First-principles data

- tetragonal AsGa$_3$P$_2$ in No. 119: r²SCAN (remark: doubtful) electron band mass 0.31 m₀
- rhombohedral magnesium germanium nitride in No. 166: rev-vdW-DF2 electron band mass 0.39 m₀
- wurtzite zinc monoxide, +2.25% biaxial strain in the (0001) plane, other dimensions held: r²SCAN electron band mass 0.18 m₀; vs lab value: unstrained ZnO (P63mc): electron mass 0.25 m_e (bare mass, polaron effect removed, cyclotron resonance)
- GaAlO3 in R3m, +1% biaxial strain in the (0001) plane, other dimensions held: r2SCAN+D3(BJ) electron band mass 0.33 m₀
- magnesium aluminium oxide spinel: LAK electron band mass 0.39 m₀
- NaCl-type barium monosulfide, +0.5% biaxial strain in the (001) plane: r2SCAN+D3(BJ) (remark: doubtful) electron band mass 0.43 m₀
- BeCdZnTe3 in P3m1: TASK electron band mass 0.18 m₀
- trigonal B$_2$InN$_2$P in No. 156: GGA-PBEsol electron band mass 0.22 m₀
- berndtite (stannic sulfide) in No. 164, +1.5% biaxial strain in the (0001) plane, other dimensions held: PBE+D3(BJ) electron band mass 0.40 m₀
- GaB2P3 in I-4m2: PW91 electron band mass 0.33 m₀
- cubic boron monoarsenide in No. 216, -1.5% biaxial strain in the (001) plane: GFN1-xTB (tight binding) electron band mass 0.35 m₀
- soda niter (NaNO$_3$), at 7.5 GPa: r²SCAN (remark: doubtful) electron band mass 2.92 m₀
- 3C-carborundum in No. 216: LDA electron band mass 0.29 m₀; vs lab value: electron mass 0.31 m_e (zincblende)
- rock-salt muriate of potash, at 8 GPa: LDA electron band mass 0.54 m₀; vs lab value: KCl (Fm-3m) at ambient pressure: electron mass 0.922 m_e (polaron mass, low temperature, cyclotron resonance)
- rock-salt strontium monoxide in No. 225: LDA electron band mass 0.49 m₀; vs lab value: electron mass 0.77 m_e (polaron, Hall mobility)
- K2Te in Fm-3m, -1% biaxial strain in the (001) plane: r²SCAN electron band mass 0.32 m₀
- corundum-type gallium sesquioxide: GGA-PBEsol electron band mass 0.23 m₀; vs lab value: Ga2O3 (alpha (corundum, rhombohedral), R-3c): electron mass 0.297 m_e (film, in the basal plane, infrared ellipsometry)
- orthorhombic calcium dibromide in No. 58, on the lattice of CaCl2: GGA-PBE electron band mass 0.76 m₀
- rhombohedral Cu$_2$GaO$_4$Sc in No. 166, 1 + 1 superlattice: GGA-PBEsol electron band mass 0.48 m₀
- hexagonal diamond elemental silicon, at 8 GPa: SCC-DFTB (tight binding) electron band mass 0.16 m₀; vs lab value: Si (Fd-3m) at ambient pressure: electron mass 0.26 mₑ (a conductivity mass)
- trigonal AlO$_3$Y in No. 156: SCAN electron band mass 0.41 m₀
- wurtzite BP in P63mc, at 2 GPa: GFN1-xTB (tight binding) (remark: doubtful) electron band mass 0.55 m₀; vs lab value: BP (zincblende, F-43m) at ambient pressure: electron mass 0.67 m_e (300 K)
- NaCl-type barium monotelluride, -1.5% uniaxial strain along [110]: LDA (remark: doubtful) electron band mass 0.29 m₀
- cubic perovskite CsCdF3 in Pm-3m: PBE+D3 electron band mass 0.41 m₀
- zinc-blende gallium monoarsenide, +2.25% shear strain between [110] and [001]: GGA-PBEsol (remark: doubtful: the gap is so narrow that the bands may be inverted) electron band mass 0.02 m₀; vs lab value: unstrained GaAs (zincblende, F-43m): electron mass 0.066 m_e (300 K)
- rhombohedral dialuminum trisulfide in No. 167: GGA-PBEsol electron band mass 0.45 m₀
- rhombohedral CsTe$_2$Y in No. 166: LDA (VWN) electron band mass 0.43 m₀
- cubic zinc monosulfide, +1.6% biaxial strain in the (001) plane, other dimensions held: GGA-PBEsol electron band mass 0.16 m₀; vs lab value: unstrained ZnS (zincblende, F-43m): electron mass 0.3 m_e (298 K)
- GaBP2 in R3m: GGA-PBEsol electron band mass 0.31 m₀
- cubic tripotassium bismuthide: r²SCAN electron band mass 0.10 m₀
- cubic CsK$_2$P in No. 225: r²SCAN electron band mass 0.21 m₀
- tetragonal B$_2$NP in No. 115: r²SCAN electron band mass 0.31 m₀